Crystal, Symmetry, System, Method, Result, observed
ordered Ga0.75Al0.25N, P3m1, "(0001)-plane biaxial strain: +2.4%, cell clamped out of plane", HSE06, computed smallest direct gap 3.304 eV, "Ga0.75Al0.25N (alloy, P63mc): band gap 3.95 eV (film, 106 nm, 300 K, spectroscopic ellipsometry)"
Mg5ZnO6, R32, biaxially strained by -0.5% in the (0001) plane, HSE06, computed smallest direct gap 4.511 eV, -
bismuth oxyselenide, I4/mmm, -, PBE0, computed smallest direct gap 2.845 eV, -
Rb2NbSeCl5, I4mm, 6 GPa, HSE06, computed smallest direct gap 2.238 eV, -
TlMgZnBO3Br2, R3, -, LDA+U, computed smallest direct gap 3.826 eV, -
Ba2CdCaSe4, P2/m, constrained to the Ba2SrCaSe4 lattice, HISS, computed smallest direct gap 2.454 eV, -
GaAl2P2Sb, Imm2, constrained to the GaAl2P2As lattice, HSEsol, computed smallest direct gap 1.375 eV, -
BaBe2PAs, I4mm, -, MN12-SX, computed smallest direct gap 0.534 eV, -
HgZn2S3, C2, -, PBEsol, computed smallest direct gap 1.551 eV, -
InGaPSb, Pmm2, "+3% uniaxial strain along [100], other dimensions held", r²SCAN, computed smallest direct gap 0.213 eV, -
wurtzite BeO, P63mc, -1% uniaxial strain along [11-20], DD-r2SCANH, computed smallest direct gap 11.58 eV, unstrained BeO (P63mc): band gap 10.6 eV
HgBeC4N4S4, I-4, -, DD-r2SCANH, computed smallest direct gap 5.217 eV, -
LiVPtZn, F-43m, constrained to the LiNbPtZn lattice, revM11, computed smallest direct gap 4.796 eV, -
Ca4GeS5, I4, at 2 GPa, rSCAN, computed smallest direct gap 2.795 eV, -
AcF2I, P-3m1, "uniaxial ε_[1-100] = -2.4%, ε_⊥ = 0", HISS, computed smallest direct gap 5.693 eV, -
CaAgRhH6, F-43m, -, DD-r2SCANH, computed smallest direct gap 5.172 eV, -
LaNbO4, I41/a, -0.8% biaxial strain in the (001) plane, r2SCAN+SOC, computed smallest direct gap 4.797 eV, "LaNbO4 (C2/c): optical gap 4.35 eV (from a fit that allows for excitons, at an unstated temperature, by diffuse reflectance, on a powder)"
Hf2SnSSe5, P3m1, -, DD-r2SCANH, computed smallest direct gap 1.974 eV, -
Ca3GeO, Imma, biaxially strained by +0.75% in the (001) plane, HSE03, computed smallest direct gap 0.473 eV, "Ca3GeO (Imma): optical gap 0.8 eV (from a Tauc plot for a direct gap, at room temperature, by diffuse reflectance, on a pressed powder)"
CdSiF6, Fm-3m, -, DD-r2SCANH, computed smallest direct gap 12.16 eV, -
ordered HfAuIn0.25Ga0.75, P-43m, -, DD-r2SCANH, computed smallest direct gap 0.825 eV, -
In2GaAs3, Imm2, -, r²SCAN, computed smallest direct gap 0.235 eV, -
zinc nitride fluoride, I41/amd, -, MS0, computed smallest direct gap 0.621 eV, -
CsBrF2, Pnnm, +1% biaxial strain in the (010) plane, HSE06, computed smallest direct gap 5.275 eV, -
ordered Cd0.2Mg0.8O, I-4m2, -, HSE06, computed smallest direct gap 3.346 eV, -
ordered Ga0.8Al0.2P0.6As0.4, R3m, "(10-10)-plane biaxial strain: +3%, cell clamped out of plane", HSE06, computed smallest direct gap 1.619 eV, -
Ba4SbICl4, Cm, "uniaxial ε_[010] = +1.5%, ε_⊥ = 0", HSE06, computed smallest direct gap 2.388 eV, -
K2NiF4-type Rb2MgF4, I4/mmm, -, r²SCAN, computed smallest direct gap 7.474 eV, -
K2H2Te, C2/c, -, DD-RSH-CAM, computed smallest direct gap 5.272 eV, -
Mg3VO4, P2/c, "(100)-plane biaxial strain: -3.6%, cell clamped out of plane", r2SCAN0, computed smallest direct gap 5.342 eV; largest spin moment on one atom 2.587 μB, -
Be3CdZn3Se7, R3m, -, HSE06, computed smallest direct gap 2.317 eV, -
ordered BeS0.5Se0.5, I-42d, 12 GPa, PBEsol, computed smallest direct gap 2.343 eV, -